At the a learned potential, on a structure that the potential relaxed and DFT didn't level, Pd7Ga2O10 (palladium gallium oxide) (C2/m) shows a mean atomic volume of the structure optimised with a machine-learned potential and not with DFT of 12.09 Å^3/atom, a ΔEf with both energy and relaxation from an ML potential instead of DFT of -0.990 eV/atom and a MLIP energy above competing phases (MLIP-relaxed structure, no DFT relaxation) of 44 meV per atom. At the a learned potential, on a structure that the potential relaxed and DFT didn't level, In2S3 (R-3c) shows a mean atomic volume of the structure optimised with a machine-learned potential and not with DFT of 21.60 Å^3/atom, a ΔEf with both energy and relaxation from an ML potential instead of DFT of -0.734 eV/atom and a MLIP energy above competing phases (MLIP-relaxed structure, no DFT relaxation) of 17 meV per atom. Experiment gives it a volume of 21.83 Å³/atom (diffraction). Experiment gives In2S3 (SOL-A) a formation enthalpy of -85 kcal/mol (298 K). At the a learned potential, on a structure that the potential relaxed and DFT didn't level, Ni3H2Se (I4/mmm) shows a mean atomic volume of the structure optimised with a machine-learned potential and not with DFT of 9.91 Å^3/atom, a ΔEf with both energy and relaxation from an ML potential instead of DFT of -0.127 eV/atom and a MLIP energy above competing phases (MLIP-relaxed structure, no DFT relaxation) of 32 meV per atom. According to a learned potential, on a structure that the potential relaxed and DFT didn't, In2Sn (P-3m1) has a mean atomic volume of the structure optimised with a machine-learned potential and not with DFT of 25.89 Å^3/atom, a ΔEf with both energy and relaxation from an ML potential instead of DFT of 0.030 eV/atom and a MLIP energy above competing phases (MLIP-relaxed structure, no DFT relaxation) of 30 meV per atom. At the a learned potential, on a structure that the potential relaxed and DFT didn't level, Nb6VAl intermetallic (R-3m) shows a mean atomic volume of the structure optimised with a machine-learned potential and not with DFT of 17.03 Å^3/atom, a ΔEf with both energy and relaxation from an ML potential instead of DFT of -0.057 eV/atom and a MLIP energy above competing phases (MLIP-relaxed structure, no DFT relaxation) of 68 meV per atom. At the a learned potential, on a structure that the potential relaxed and DFT didn't level, Zr2WTc3 intermetallic (P63/mmc) shows a mean atomic volume of the structure optimised with a machine-learned potential and not with DFT of 17.25 Å^3/atom, a ΔEf with both energy and relaxation from an ML potential instead of DFT of -0.253 eV/atom and a MLIP energy above competing phases (MLIP-relaxed structure, no DFT relaxation) of 59 meV per atom. At the a learned potential, on a structure that the potential relaxed and DFT didn't level, SeO2 (P31) shows a mean atomic volume of the structure optimised with a machine-learned potential and not with DFT of 15.05 Å^3/atom, a ΔEf with both energy and relaxation from an ML potential instead of DFT of -0.710 eV/atom and a MLIP energy above competing phases (MLIP-relaxed structure, no DFT relaxation) of 86 meV per atom. Experiment gives SeO2 (P42/mbc) a volume of 14.65 Å³/atom (173 K, diffraction) and a formation enthalpy of -230.1 kJ/mol (298 K). According to a learned potential, on a structure that the potential relaxed and DFT didn't, Mg5Al6O14 (magnesium aluminum oxide) (P2/m) has a mean atomic volume of the structure optimised with a machine-learned potential and not with DFT of 9.22 Å^3/atom, a ΔEf with both energy and relaxation from an ML potential instead of DFT of -3.291 eV/atom and a MLIP energy above competing phases (MLIP-relaxed structure, no DFT relaxation) of 89 meV per atom. According to a learned potential, on a structure that the potential relaxed and DFT didn't, CaRe4BeB3 (Pc) has a mean atomic volume of the structure optimised with a machine-learned potential and not with DFT of 13.06 Å^3/atom, a ΔEf with both energy and relaxation from an ML potential instead of DFT of -0.145 eV/atom and a MLIP energy above competing phases (MLIP-relaxed structure, no DFT relaxation) of 150 meV per atom. According to a learned potential, on a structure that the potential relaxed and DFT didn't, Y2MoRu3 intermetallic (P63/mmc) has a mean atomic volume of the structure optimised with a machine-learned potential and not with DFT of 17.95 Å^3/atom, a ΔEf with both energy and relaxation from an ML potential instead of DFT of -0.258 eV/atom and a MLIP energy above competing phases (MLIP-relaxed structure, no DFT relaxation) of -2 meV per atom. According to a learned potential, on a structure that the potential relaxed and DFT didn't, Ge2Sb3Te4 (P-3m1) has a mean atomic volume of the structure optimised with a machine-learned potential and not with DFT of 28.16 Å^3/atom, a ΔEf with both energy and relaxation from an ML potential instead of DFT of -0.016 eV/atom and a MLIP energy above competing phases (MLIP-relaxed structure, no DFT relaxation) of 78 meV per atom. At the a learned potential, on a structure that the potential relaxed and DFT didn't level, W2OsN (tungsten osmium nitride) (P63/mmc) shows a mean atomic volume of the structure optimised with a machine-learned potential and not with DFT of 12.49 Å^3/atom, a ΔEf with both energy and relaxation from an ML potential instead of DFT of -0.210 eV/atom and a MLIP energy above competing phases (MLIP-relaxed structure, no DFT relaxation) of -20 meV per atom. According to a learned potential, on a structure that the potential relaxed and DFT didn't, Ga2MgAs2Te2S2 (P-3m1) has a mean atomic volume of the structure optimised with a machine-learned potential and not with DFT of 25.17 Å^3/atom, a ΔEf with both energy and relaxation from an ML potential instead of DFT of -0.658 eV/atom and a MLIP energy above competing phases (MLIP-relaxed structure, no DFT relaxation) of 49 meV per atom. According to a learned potential, on a structure that the potential relaxed and DFT didn't, MnPd5B2 (manganese palladium boride) (Pmn21) has a mean atomic volume of the structure optimised with a machine-learned potential and not with DFT of 12.48 Å^3/atom, a ΔEf with both energy and relaxation from an ML potential instead of DFT of -0.287 eV/atom and a MLIP energy above competing phases (MLIP-relaxed structure, no DFT relaxation) of 79 meV per atom. According to a learned potential, on a structure that the potential relaxed and DFT didn't, InN (P42/mnm) has a mean atomic volume of the structure optimised with a machine-learned potential and not with DFT of 16.01 Å^3/atom, a ΔEf with both energy and relaxation from an ML potential instead of DFT of 0.018 eV/atom and a MLIP energy above competing phases (MLIP-relaxed structure, no DFT relaxation) of 54 meV per atom. Measurements on InN (P63mc) find a volume of 15.39 Å³/atom (diffraction) and a formation enthalpy of -4.8 kcal/mol (298 K). According to a learned potential, on a structure that the potential relaxed and DFT didn't, Ir2Zn3 intermetallic (P63/mmc) has a mean atomic volume of the structure optimised with a machine-learned potential and not with DFT of 13.96 Å^3/atom, a ΔEf with both energy and relaxation from an ML potential instead of DFT of -0.169 eV/atom and a MLIP energy above competing phases (MLIP-relaxed structure, no DFT relaxation) of 96 meV per atom. According to a learned potential, on a structure that the potential relaxed and DFT didn't, DyBi2InO6 (dysprosium bismuth indium oxide) (R3) has a mean atomic volume of the structure optimised with a machine-learned potential and not with DFT of 15.13 Å^3/atom, a ΔEf with both energy and relaxation from an ML potential instead of DFT of -2.004 eV/atom and a MLIP energy above competing phases (MLIP-relaxed structure, no DFT relaxation) of 42 meV per atom. At the a learned potential, on a structure that the potential relaxed and DFT didn't level, NaLiPbSnBi6 (R3m) shows a mean atomic volume of the structure optimised with a machine-learned potential and not with DFT of 31.18 Å^3/atom, a ΔEf with both energy and relaxation from an ML potential instead of DFT of -0.113 eV/atom and a MLIP energy above competing phases (MLIP-relaxed structure, no DFT relaxation) of 51 meV per atom. At the a learned potential, on a structure that the potential relaxed and DFT didn't level, IrAl4 intermetallic (C2/m) shows a mean atomic volume of the structure optimised with a machine-learned potential and not with DFT of 15.81 Å^3/atom, a ΔEf with both energy and relaxation from an ML potential instead of DFT of -0.504 eV/atom and a MLIP energy above competing phases (MLIP-relaxed structure, no DFT relaxation) of 87 meV per atom. At the a learned potential, on a structure that the potential relaxed and DFT didn't level, W3Ge5As (P4/nmm) shows a mean atomic volume of the structure optimised with a machine-learned potential and not with DFT of 15.36 Å^3/atom, a ΔEf with both energy and relaxation from an ML potential instead of DFT of 0.089 eV/atom and a MLIP energy above competing phases (MLIP-relaxed structure, no DFT relaxation) of 113 meV per atom. At the a learned potential, on a structure that the potential relaxed and DFT didn't level, NbSc2CO2 (I4/mmm) shows a mean atomic volume of the structure optimised with a machine-learned potential and not with DFT of 11.06 Å^3/atom, a ΔEf with both energy and relaxation from an ML potential instead of DFT of -2.329 eV/atom and a MLIP energy above competing phases (MLIP-relaxed structure, no DFT relaxation) of 203 meV per atom. At the a learned potential, on a structure that the potential relaxed and DFT didn't level, MgV2N3 (magnesium vanadium nitride) (R-3m) shows a mean atomic volume of the structure optimised with a machine-learned potential and not with DFT of 8.80 Å^3/atom, a ΔEf with both energy and relaxation from an ML potential instead of DFT of -1.042 eV/atom and a MLIP energy above competing phases (MLIP-relaxed structure, no DFT relaxation) of 44 meV per atom. According to a learned potential, on a structure that the potential relaxed and DFT didn't, Mn2SnN3 (manganese tin nitride) (Cmc21) has a mean atomic volume of the structure optimised with a machine-learned potential and not with DFT of 13.40 Å^3/atom, a ΔEf with both energy and relaxation from an ML potential instead of DFT of -0.092 eV/atom and a MLIP energy above competing phases (MLIP-relaxed structure, no DFT relaxation) of 151 meV per atom. At the a learned potential, on a structure that the potential relaxed and DFT didn't level, Ge2B2As4O13 (Pba2) shows a mean atomic volume of the structure optimised with a machine-learned potential and not with DFT of 15.73 Å^3/atom, a ΔEf with both energy and relaxation from an ML potential instead of DFT of -1.804 eV/atom and a MLIP energy above competing phases (MLIP-relaxed structure, no DFT relaxation) of 67 meV per atom. At the a learned potential, on a structure that the potential relaxed and DFT didn't level, TaCu3 (P4/nmm) shows a mean atomic volume of the structure optimised with a machine-learned potential and not with DFT of 13.31 Å^3/atom, a ΔEf with both energy and relaxation from an ML potential instead of DFT of 0.056 eV/atom and a MLIP energy above competing phases (MLIP-relaxed structure, no DFT relaxation) of 56 meV per atom. At the a learned potential, on a structure that the potential relaxed and DFT didn't level, Ba3AlN3 (Cmce) shows a mean atomic volume of the structure optimised with a machine-learned potential and not with DFT of 19.05 Å^3/atom, a ΔEf with both energy and relaxation from an ML potential instead of DFT of -0.793 eV/atom and a MLIP energy above competing phases (MLIP-relaxed structure, no DFT relaxation) of 94 meV per atom. At the a learned potential, on a structure that the potential relaxed and DFT didn't level, Ga2Al4Se9 (Pmmm) shows a mean atomic volume of the structure optimised with a machine-learned potential and not with DFT of 39.36 Å^3/atom, a ΔEf with both energy and relaxation from an ML potential instead of DFT of -0.804 eV/atom and a MLIP energy above competing phases (MLIP-relaxed structure, no DFT relaxation) of 154 meV per atom. According to a learned potential, on a structure that the potential relaxed and DFT didn't, SnCl3 (tin chloride) (R-3) has a mean atomic volume of the structure optimised with a machine-learned potential and not with DFT of 26.19 Å^3/atom, a ΔEf with both energy and relaxation from an ML potential instead of DFT of -1.109 eV/atom and a MLIP energy above competing phases (MLIP-relaxed structure, no DFT relaxation) of 41 meV per atom. At the a learned potential, on a structure that the potential relaxed and DFT didn't level, Pr2BeNiO6 (praseodymium beryllium nickel oxide) (R-3) shows a mean atomic volume of the structure optimised with a machine-learned potential and not with DFT of 10.03 Å^3/atom, a ΔEf with both energy and relaxation from an ML potential instead of DFT of -2.719 eV/atom and a MLIP energy above competing phases (MLIP-relaxed structure, no DFT relaxation) of 110 meV per atom. At the a learned potential, on a structure that the potential relaxed and DFT didn't level, ZnAl4Ti3N8 (zinc aluminum titanium nitride) (P-3m1) shows a mean atomic volume of the structure optimised with a machine-learned potential and not with DFT of 10.44 Å^3/atom, a ΔEf with both energy and relaxation from an ML potential instead of DFT of -1.394 eV/atom and a MLIP energy above competing phases (MLIP-relaxed structure, no DFT relaxation) of 99 meV per atom. At the a learned potential, on a structure that the potential relaxed and DFT didn't level, Pd4Li5H4F5 (I4/mmm) shows a mean atomic volume of the structure optimised with a machine-learned potential and not with DFT of 8.66 Å^3/atom, a ΔEf with both energy and relaxation from an ML potential instead of DFT of -1.738 eV/atom and a MLIP energy above competing phases (MLIP-relaxed structure, no DFT relaxation) of 86 meV per atom. At the a learned potential, on a structure that the potential relaxed and DFT didn't level, CoNi3Be5 intermetallic (P-31m) shows a mean atomic volume of the structure optimised with a machine-learned potential and not with DFT of 8.63 Å^3/atom, a ΔEf with both energy and relaxation from an ML potential instead of DFT of -0.394 eV/atom and a MLIP energy above competing phases (MLIP-relaxed structure, no DFT relaxation) of 15 meV per atom.